Computed values

According to DFT (PBEsol), BaCaNH in P63mc (+1.2% uniaxial strain along [0001]) (remark: doubtful) has an effective mass of electrons of 3.22 m₀.
At the DFT (PBEsol) level, stishovite (SiO2) in P42/mnm shows a structural energy difference relative to the P3121 form of 59.10 meV atom⁻¹.
According to r2SCAN+D3(BJ), GaAs5Se6Te3 in P3m1 (-1.5% biaxial strain in the (0001) plane) has a length of lattice vector a of 3.800 Å, a unit cell dimension c of 28.70 Å, a ρ of 6.019 g/cm3, an average distance from each atom to its closest neighbor of 2.668 Å, a distance from tellurium to the closest atom in its first coordination shell of 2.918 Å and a longest Te bond length in the first coordination shell of 2.933 Å.
According to DFT (LDA), Al2GeSe in I-42d has an effective mass of electrons of 0.33 m₀.
At the r2SCAN+D3(BJ) level, GeH3BrClF in Pnma shows a ρ of 2.538 g/cm3, an average distance from each atom to its closest neighbor of 1.744 Å, a length of lattice vector a of 10.35 Å, a b-axis lattice constant of 6.809 Å, a unit cell dimension c of 7.801 Å and a mean distance d_avg of the 3 nearest atoms from the Ge site of 1.513 Å.
At the optB88-vdW level, Ba2YTaO6 in P4/mmm shows a computed energy band gap of 0.7 eV. In experiments on Ba2YTaO6 (Fm-3m), the band gap is 4.6 eV (powder, diffuse reflectance).
According to r2SCAN+rVV10, Ni5GaP in P4/mmm (-1.6% biaxial strain in the (100) plane) has a mean atomic volume of 11 Å³ per atom.
According to DFT (r2SCAN), MnPd10 in C2/m has a net magnetization of 0.7 μB per atom.